crystal	symmetry	system	method	remark	result	experiment
ZrMo2O8	C2/c	+2% uniaxial strain along [100]	G0W0+BSE	-	electron–hole binding energy of the lowest direct excitonic state 0.915 eV; lowest optically allowed excitonic transition energy 4.161 eV; refractive index n at 589 nm with electron-hole interaction 2.304	-
Sr2Ca2SbBiO	I4mm	+2% uniaxial strain along [001], other dimensions held	r²SCAN	-	E(ε) − E(0) 2.674 meV per atom; uniaxial stress (tension positive) 1.450 GPa	-
V2O5	P-1	+2% uniaxial strain along [100]	rVV10	without LO-TO splitting	highest optical phonon frequency at Γ 984 cm^-1	unstrained V2O5 (layered V2O5 (PDF 41-1426), Pmmn): highest zone-centre phonon = 996 cm⁻¹ (powder, operando Raman spectroscopy)
SrAgPO4	Cmcm	-	SOGGA11	doubtful: it includes the strain energy of another functional's geometry	enthalpy of formation -1.86 eV/atom	-
AuAlTe2	I-42d	-	HSE06	-	enthalpy of formation -0.41 eV/atom	-
ZrIr2Cu	P4/mmm	-	PBEsol	without LO-TO splitting	highest optical phonon frequency at Γ 224 cm^-1	-
NaLaIn2Br6	R3	-	PET-OMAD-S (machine-learned potential)	-	enthalpy of formation -1.35 eV/atom	-
Mg4ZnCdO6	C2/m	-	LDA	-	polycrystalline P-wave velocity 7.699 km s⁻¹; transverse wave speed c_T in a polycrystalline solid 4.490 km s⁻¹; Debye temperature Θ_D from the average sound velocity 691.8 K	-
TaFe2Ga	Fm-3m	-	HSE06	-	calculated electronic band gap 1.76 eV	-
Ba2SrCaS4	P2/m	-	PBEsol	-	static k value 13.8	-
BaCuBi	P-6m2	-	LDA	-	lowest q = 0 optical phonon frequency ν_opt (minus sign if imaginary) 75.30 cm^-1	-
TiGaO3	R-3	-	PBEsol	-	enthalpy of formation -2.40 eV/atom	-
Ta4C	I41/amd	-	r²SCAN	-	enthalpy of formation -0.09 eV/atom	-
Al7P4SbAs2	P1	-	BEEF-vdW	-	hole conductivity effective mass (directional harmonic mean) 0.327 m_0; formation energy referenced to the R3 phases of Al7P4Sb3 and Al7P4As3 5.575 meV per atom	-
TiVS3Se	Cm	-	r2SCAN+rVV10	-	mass per unit volume 3.947 g/cm3; ⟨d_NN⟩ 2.399 Å; a-axis lattice constant 13.14 Å; lattice parameter b 3.350 Å; lattice parameter c 5.838 Å; cell angle beta (conventional cell) 116.2 deg	-
ordered GaP0.5As0.5	R-3m	-	optB86b-vdW	-	calculated min. direct gap 0.842 eV	GaP0.5As0.5 (alloy, F-43m): smallest direct gap = 2.04 eV (polycrystal, 1e+17 carriers per cm³, 300 K, electroreflectance)